First-principles data

MACE-MPA-0 (machine-learned potential) gives the (100) surface of tetragonal YOCl [P4/nmm] (5.9 Å film) a surface energy of 0.77 J/m2. HSE06@PBE predicts that the (11-20) surface of Cd2MgS3 [P3m1] (4.1 Å film) has a calculated band gap of 3.49 eV. PET-MAD-S 1.6 (machine-learned potential) gives tetragonal CsF4H2K [I422] a volume of 16.2 Å³/atom. DFT (PBEsol) predicts that the cubic Li-Pd-In compound Li2PdIn (110) surface [F-43m] (film 4.5 angstroms in thickness) has a work function of 3.68 eV. PET-OMat-S (machine-learned potential) gives neutral H in an interstitial position (H_{i}) in rhombohedral Zr4WC5 (zirconium tungsten carbide) [R-3m] (vs. pure elements, 30 atoms/cell) a formation energy of 0.70 eV. DFT-LDA gives trigonal Ge2S5SbSc [P3m1] a calculated band gap of 0.73 eV. r2SCAN meta-GGA predicts that a neutral Se-site vacancy (V_{Se}) (next to 1 Hg and 3 Zn) in monoclinic Hg2S2Se3Zn3 [Cm] (cell size N_atoms = 30) has a calculated widest gap near the Fermi level of 0.655 eV and a calculated gap between filled and empty levels of 0.655 eV. DFT (PBEsol) predicts that the (100) surface of monoclinic Sc3Al2N5 (scandium aluminum nitride) [C2/m] (film 17.6 angstroms in thickness) has a mean distance to the nearest neighbour of 2.049 Å, a distance between the film's outermost nuclei of 16.45 Å and a shortest distance between two atoms of 1.857 Å. GLLB-SC gives the zinc-blende CdS (110) surface [F-43m] (film 12.4 angstroms in thickness) a calculated smallest direct gap of 2.911 eV. In the lab, bulk CdS (zincblende, F-43m) shows a band gap of 2.4 eV (300 K, direct). DFT (PBEsol) predicts that the cubic Ni-Ag compound NiAg3 (111) surface [Pm-3m] (film 6.8 angstroms in thickness) has a work function of 4.83 eV. HSE06@PBE predicts that a 2D slab of triclinic BrRe3Se2Te2 [P-1] (1 layer thick) has a calculated smallest direct gap of 1.541 eV. PBE+D3(BJ) gives a 2D slab of monoclinic As2SSe2 [Cm] (1 layer thick) a mean distance to the nearest neighbour of 2.443 Å, a height between the outermost atoms of 5.883 Å, a lattice constant a of 3.690 Å and a lattice constant b of 9.169 Å. DFT (PBE) predicts that Hf substituting for Ti (Hf_{Ti}) in C54 Si2Ti [Fddd] (with 8.33% hafnium) has a density of states within about 0.4 eV of the Fermi level of 0.364 states/eV per atom. AM05 gives P substituting for C in Ca2Y2CAs2 [P-6m2] (1 in 4) (remark: doubtful) a density of states within about 0.4 eV of the Fermi level of 0.238 states/eV per atom. optB88-vdW predicts that a (11-20) film of NbSiC2 (about 8 Å thick, with Ti for the outermost Nb) has a density of states at the Fermi level of 0.443 states/eV per atom. RPBE predicts that the monoclinic Ge2SSe (010) surface [Cm] (film 5.8 angstroms in thickness) has an electron affinity of 3.99 eV. PBE+D3(BJ) predicts that As substituting for S (As_{S}) (next to 3 Hf) in trigonal HfS2Se2Zr [P3m1] (+1% biaxial strain in the (0001) plane, 1/8 doping) (remark: doubtful) has a net spin moment of the cell of 0.193 μB and a largest spin moment on one atom of 0.027 μB. DFT (PBEsol) predicts that cubic CaO3Sn has a bulk modulus of 162 GPa. As measured, CaO3Sn (GdFeO3-type perovskite, Pnma) has a bulk modulus of 163 GPa (isothermal, from high-pressure compression). PET-OMat-S (machine-learned potential) predicts that the tetragonal rutile O2V (100) surface (film 4.6 angstroms in thickness) has a surface energy of 1.00 J/m2. DFT (PBEsol) predicts that Pb substituting for Ti (Pb_{Ti}) (site 1 of 2) in monoclinic Ti4C3 (titanium carbide) [C2/m] (doped with 6.25% lead and biaxially strained by +3% in the (10-10) plane) has a lattice constant a of 5.969 Å, a lattice constant b of 3.623 Å, a lattice constant c of 8.532 Å, a mean distance from the doped site to its 4 nearest neighbours of 2.295 Å and a change in volume per atom of 2.443 %. r2SCAN meta-GGA predicts that α-cristobalite O2Si [P4_12_12] has a volume of 14.4 Å³/atom. Experiment gives it a volume of 14.27 Å³/atom (diffraction). rVV10 predicts that B substituting for C (site 5 of 5) in Sn6C5Ge [P3m1] (1 in 15) has a density of states within about 0.4 eV of the Fermi level of 0.105 states/eV per atom. DFT (PBE) gives the orthorhombic As2Ga2InP (100) surface [Imm2] (film 6.1 angstroms in thickness) (remark: doubtful: it includes the strain energy of another functional's geometry) a surface energy of 0.58 J/m2. DFT (PBE) predicts that orthorhombic W2MoSi6 (tungsten molybdenum silicide) [C222] (remark: doubtful: it includes the strain energy of another functional's geometry) has a formation energy of -0.34 eV/atom. revPBE+D3(BJ) predicts that a 2D slab of β-GaS (4 monolayers) has an electron effective mass of 0.50 m_e. RPBE predicts that Al substituting for Sn (Al_{Sn}) in trigonal MoSnSi (molybdenum tin silicide) [P3_212] (on 1 of 9 sublattice sites) has a calculated gap between filled and empty levels of 0.000 eV. rev-vdW-DF2 predicts that tetragonal GeMn4Ru2Si [P-4m2] (remark: doubtful) has a magnetic moment of 0.50 μB/atom. DFT (PBEsol) gives the (100) surface of NbGa3 [I4/mmm] (7.5 Å film) a work function of 4.49 eV. DFT-LDA gives cubic ZnCdAl4O8 (zinc cadmium aluminum oxide) [F-43m] (remark: doubtful) a hole mass (harmonic mean over directions) of 0.898 m_e. DFT (PBE) predicts that monoclinic InGa2Al3Sb6 (indium gallium aluminum antimonide) [C2] has a shortest distance between two atoms of 2.690 Å. PET-MAD-S 1.6 (machine-learned potential) gives Zr substituting for Sc (site 3 of 3) in Sc3InGaN5 [Cm] (1 in 9) a substitution energy of 0.13 eV. DFT-LDA predicts that hexagonal Fe3Mn3PSb2 [P-6] has a calculated band gap of 0.00 eV.